We ran LDA on La2Co2Ga [R-3m] and found that its volume is 23 Å³/atom.
We ran optB88-vdW on PtSeTe [C2/m] and found that its volume is 24 Å³/atom.
When unstrained Au3Cu (Pm-3m) is measured, the volume is 15.76 Å³/atom (diffraction). We ran EAM (force field) on Au3Cu [Pmmn] (+0.8% (001) biaxial strain) and found that its volume is 15 Å³/atom.
We ran SevenNet-0 (machine-learned potential) on AgCuZnGeTe4 [I-4] (+2% (001) biaxial strain) and found that its volume is 30 Å³/atom.